Simulation summary

formula & symmetry & case & method & remark & result & experiment \\
\hline
CdI2-type Se2Sn & - & (10-10) plane strained biaxially by +0.75% & rev-vdW-DF2 & - & computed E_gap 0.29 eV & unstrained Se2Sn (P-3m1): optical gap 1.21 eV (300 K, piezoreflectance) \\
MgLa2O4 & Cmce & - & DFT (PBEsol) & - & elastic Debye temperature θD 476.5 K & - \\
K2Sb2TeSe3 & P1 & - & DFT (PBEsol) & - & cell volume per atom 34.0 Å3/atom & - \\
SbPS2Se2 & P1 & - & DFT (PBEsol) & - & cell volume per atom 25.5 Å3/atom & - \\
CaO5PdSr2 & Immm & - & vdW-DF & doubtful: it includes the strain energy of another functional's geometry & enthalpy of formation -2.27 eV atom⁻¹ & - \\
Cd8Mg2SeSTe8 & P1 & at 6 GPa & DFT (PBEsol) & - & cell volume per atom 28.7 Å3/atom & - \\
Hf2InTe4 & P2/m & +2% [010] uniaxial strain & DFT (r2SCAN) & - & cell volume per atom 34.2 Å3/atom & - \\
Al2TaTi2W3 & C2 & - & DFT (PBEsol) & - & enthalpy of formation -0.13 eV atom⁻¹ & - \\
InYAl2N4 & P3m1 & - & GW (G₀W₀@HSE06) & - & computed smallest valence-to-conduction band gap at the same k-point 2.687 eV & - \\
Ti3HfO & Pm-3m & - & DFT (r2SCAN) & - & compression modulus 150 GPa & - \\
TeZn & P63mc & (0001) plane strained biaxially by +2% & PET-OMat-S (machine-learned potential) & - & E(ε) − E(0) 6.321 meV per atom; mean in-plane stress σ∥ (positive = tensile) 1.698 GPa & - \\
PaRu2In & Fm-3m & +0.8% biaxial strain in the (001) plane & PET-MAD-S 1.6 (machine-learned potential) & without LO-TO splitting & highest-frequency Γ mode without LO–TO splitting 166 cm^-1 & - \\